First-principles data

[DFT-PBE] alpha-tin monosulfide (110) surface, d_slab = 7.6 Å: calculated energy gap = 1.08 eV [measured: bulk SnS (orthorhombic (GeS-type, Pnma)): band gap = 1.16 eV (single crystal, 20 K, x-polarised optical absorption)]
[revPBE] Mn₂CoNiP₂ (010) surface in P2₁/m, d_slab = 3.4 Å: calculated energy gap = 0.00 eV
[DFT (LDA)] fluorite strontium fluoride (110) surface in Fm3̄m, d_slab = 12.0 Å: calculated energy gap = 5.76 eV
[DFT-HSE06] wurtzite BeTe in P63mc, (11-20) surface, 12.0 Å film: calculated energy gap = 3.03 eV [measured: bulk BeTe (zinc blende, F-43m): band gap = 2.8 eV (300 K, indirect, optical reflection)]
[DFT-PBE] BiSbO4 in Cmmm, (010) surface, 7.4 Å film: calculated energy gap = 1.62 eV
[DFT-PBE] AlCu in C2/m, (100) surface, 12.9 Å film: calculated energy gap = 0.00 eV [measured: bulk AlCu (body-centered orthorhombic): band gap = 0 eV (metallic, no gap)]
[B3LYP] InAlPSb in Pm (remark: doubtful: the step to a band edge, which was taken from another method's bands, may not hold here): calculated energy gap = 0.00 eV
[HSE06@PBE] SnGeSTe (010) surface in Cm, d_slab = 4.2 Å: calculated energy gap = 1.70 eV
[DFT-PBE] SnPbTe₂ in P4/mmm (remark: doubtful: the gap is so narrow that the bands may be crossed or inverted): calculated energy gap = 0.13 eV
[DFT-PBEsol] LaTe (lanthanum monotelluride), (001) film, film thickness ~10 Å: calculated energy gap = 0.00 eV
[HSE06@PBE] wurtzite aluminum antimonide (112̄0) surface in P6₃mc, d_slab = 6.5 Å: calculated energy gap = 1.18 eV [measured: bulk AlSb (sphalerite, F-43m): band gap = 1.58 eV (300 K, indirect)]
[DFT-HSE06] Ge₄H, sheet: calculated energy gap = 0.94 eV
[DFT-PBE] MnCoBi₄ in P2/m: calculated energy gap = 0.00 eV
[PBE0@PBE] Cs₂AgGaF₆ in Fm3̄m: calculated energy gap = 5.55 eV
[r2SCAN+rVV10] HfGe₅N₄O₆ in Cm: calculated energy gap = 1.96 eV
[PBE+D3(BJ)] Ga₂AlN₃ (010) surface in Imm2, d_slab = 9.5 Å: calculated energy gap = 2.14 eV [measured: Ga2AlN3 (alloy, P63mc): band gap = 4.09 eV (film, photoluminescence peak)]
[HSE06+D3(BJ)] In₂AlGaS₂Se₂ in Pm: calculated energy gap = 1.84 eV
[HSE03] SrO (strontium oxide), (001) film, film thickness ~13 Å: calculated energy gap = 3.27 eV
[DFT-PBEsol] KCl (potassium chloride), (110) film, film thickness ~9 Å: calculated energy gap = 4.46 eV
[DFT-HSE06] 3R-molybdenum diselenide: calculated energy gap = 1.22 eV [measured: MoSe2 (R3m): optical gap = 1.54 eV (nanostructure, 1 layer, photoluminescence)]
[DFT-HSE06] W₂S₃Se in Cm, sheet, 2 ML: calculated energy gap = 1.85 eV
[DFT-r2SCAN] CsKBr2 in P4/mmm: calculated energy gap = 4.52 eV
[DFT (LDA)] pyrite-type tin dioxide: calculated energy gap = 0.51 eV [measured: SnO2 (phase not stated): band gap = 3.6 eV (bulk, approximate)]
[DFT-r2SCAN] SnSi2 in Cm: calculated energy gap = 0.38 eV
[LDA (VWN)] dhcp copper (0001) surface, d_slab = 14.5 Å: calculated energy gap = 0.00 eV [measured: bulk Cu (phase not stated): band gap = 0 eV (a metal, no gap)]
[HSE06@PBE] Ga2PAs in C2/m, (100) surface, 13.1 Å film: calculated energy gap = 0.70 eV [measured: bulk Ga2PAs (alloy, F-43m): band gap = 2.0 eV (300 K)]
[HSE06@PBE] InGa₅Te₅Se in Cm, sheet, 1-layer: calculated energy gap = 1.90 eV
[SCAN] zinc-blende cadmium selenide in F4̄3m: calculated energy gap = 0.92 eV [measured: band gap = 1.7 eV (zincblende, 300 K)]
[DFT-PBE] GaAl₅ (100) surface in C2/m, d_slab = 6.0 Å: calculated energy gap = 0.00 eV
[DFT-r2SCAN] Pd₃P₂S₈ (palladium thiophosphate) in P3̄m1: calculated energy gap = 1.69 eV [measured: band gap = 2.12 eV]
[DFT-PBEsol] MgCdZnO₃ (112̄0) surface in P3m1, d_slab = 7.7 Å: calculated energy gap = 0.92 eV
[DFT-PBEsol] Si₅C (112̄0) surface in P3m1, d_slab = 7.2 Å: calculated energy gap = 0.00 eV